First-principles data

With hybrid DFT (HSE06), we obtain for PBr4Cl3 (space group P21/m) a calculated band gap Eg of 2.94 eV.
With r²SCAN+U+rVV10, we obtain for KCoO2 (space group P4/nmm) an E_form of -1.42 eV per atom.
Calculations on Ba2FeSnO6 (space group Cm) with DFT (r2SCAN) yield an E_form of -2.34 eV per atom.
As measured, InPS4 (I-4) has a volume of 23.87 Å³/atom (diffraction). With DFT-PBE, we obtain for InPS4 (space group I-4) a V/N of 26.2 Å³/atom.
With r²SCAN+rVV10, we obtain for KCoBr3 (space group P63/mmc) a maximum atomic magnetic moment μ_max of 2.55 Bohr magnetons and a spontaneous magnetization of 0.00 T.
With DD-r²SCANH with spin-orbit coupling, we obtain for PaOF3 (space group Cc) a calculated band gap Eg of 5.69 eV.
Calculations on Na3Ag2Au7 (space group R-3m) with DFT (r2SCAN) yield an E_form of -0.28 eV per atom.
Calculations on BaAl2Sb2O7 (space group R32) with DFT (r2SCAN) yield a magnetic moment per atom of 0.00 Bohr magnetons per atom.
Calculations on Fe2Co4AlSi (space group P4/mmm) (double counting: fixed, kelvin: 600) with PBEsol+DMFT at 600 K with a fixed double counting yield a relative DMFT spectral weight of the magnetic ions at the poorer gap edge (taken as 0 for no gap or a gap set by a wide band) of 0.0 %.
Calculations on Sb2AsS2 (space group C2/m) with hybrid DFT (HSE06) yield a calculated minimum direct energy gap of 0.88 eV.
With DFT-PBE, we obtain for FeZrTe (space group F-43m) a magnetic moment per atom of 0.00 Bohr magnetons per atom.
When LiZnGe (P-6m2) is measured, the volume is 16.49 Å³/atom (diffraction). With DFT (r2SCAN), we obtain for LiZnGe (space group P-6m2) a V/N of 16.1 Å³/atom.
Calculations on CuCoS4 (space group P21/c) with DFT-PBE yield a V/N of 15.0 Å³/atom.
Calculations on FePdF6 (space group C2/c) with r²SCAN+U yield a maximal altermagnetic spin-splitting energy of 0.28 eV and an avg. altermagnetic splitting ΔE_avg of 0.095 eV.
With DFT (r2SCAN), we obtain for LaNi3Si2 (space group P6/mmm) a V/N of 14.8 Å³/atom.
With DFT-PBE, we obtain for Y4OsBr4 (space group C2/c) (spin polarization neglected) an E_form of -1.29 eV per atom.
Calculations on cobalt orthosilicate (Co2SiO4) (space group Fd-3m) with r²SCAN+U+rVV10 yield a calculated band gap Eg of 2.67 eV.
With DFT (r2SCAN), we obtain for La4Mn2Si2H7 (space group P4mm) a maximum atomic magnetic moment μ_max of 3.61 Bohr magnetons, a spontaneous magnetization of 0.00 T, an unsigned degree of spin polarisation at EF of 0.0 % and a min(E_non-FM) − EFM of -245 meV per magnetic atom.
Calculations on PaFe4P12 (space group Im-3) with DFT (r2SCAN) yield a maximum atomic magnetic moment μ_max of 0.77 Bohr magnetons, a spontaneous magnetization of 0.05 T and a min(E_non-FM) − EFM of 4.6 meV per magnetic atom.
As measured, AlF3 (R-3c) has a formation enthalpy of -1504 kJ/mol (298 K). With DFT (r2SCAN), we obtain for AlF3 (space group P42/mnm) an E_form of -3.82 eV per atom.
Calculations on Na2LiBO3 (space group P21/m) with DFT (r2SCAN) yield a calculated band gap Eg of 3.14 eV.
With DFT (r2SCAN), we obtain for BaNd2ZnS5 (space group I4/mcm) a ρ_calc of 5.10 g/cm³ and a ΔE vs. competing phases of 14 meV/atom.
Calculations on GeMoO4 (space group I41/a) with DFT (r2SCAN) yield a V/N of 12.6 Å³/atom.
Calculations on MgTi2CN2 (space group P-3m1) with r²SCAN+rVV10 yield a magnetic moment per atom of 0.00 Bohr magnetons per atom.
With r²SCAN+rVV10, we obtain for Co2TiTa2Te4 (space group P-3m1) a V/N of 24.1 Å³/atom.
With DFT-PBEsol, we obtain for LuScCuGa (space group P4/nmm) an E_form of -0.44 eV per atom.
With DFT (r2SCAN), we obtain for t-sodium thiophosphate a magnetic moment per atom of 0.00 Bohr magnetons per atom.
Calculations on UCuSi (space group P63/mmc) with DFT (r2SCAN) yield a maximum atomic magnetic moment μ_max of 2.43 Bohr magnetons and an unsigned degree of spin polarisation at EF of 95 %.
With hybrid DFT (HSE06), we obtain for Li2CuBN2 (space group P42/mnm) a calculated minimum direct energy gap of 3.67 eV.
Calculations on Rb2LiSb (space group Cmcm) with r²SCAN+rVV10 yield a V/N of 38.6 Å³/atom.
Calculations on NiAu(CN)3 (space group P21/m) with DFT (r2SCAN) yield an E_form of 0.43 eV per atom.
With hybrid DFT (HSE06), we obtain for RaIn2Te4 (space group I422) a calculated minimum direct energy gap of 1.98 eV.